Simulation summary

According to r2SCAN+U+rVV10, MoSCl₃ (C2/c) has a cell volume per atom of 24.0 Å³ per atom. When it is measured, the volume is 23.46 Å³/atom (293 K, diffraction).